First-principles data

CuAl2O4 in Fd-3m, -1% uniaxial strain along [001] | CHGNet 0.3.0 (machine-learned potential) | atomic volume 9.7 A^3/atom [lab value: unstrained CuAl2O4 (Fd-3m): volume 9.33 Å³/atom (diffraction)]
C20H18 in C2 | rVV10 | m_e* 3.17 m_e
C28H16N2 in C2/c, +2.4% shear strain between [010] and [001] | DFT (LDA) (remark: doubtful) | hole conductivity effective mass (directional harmonic mean) 5.406 m_e
NaIn2Cl3 in Immm | HISS+SOC | computed energy gap 2.51 eV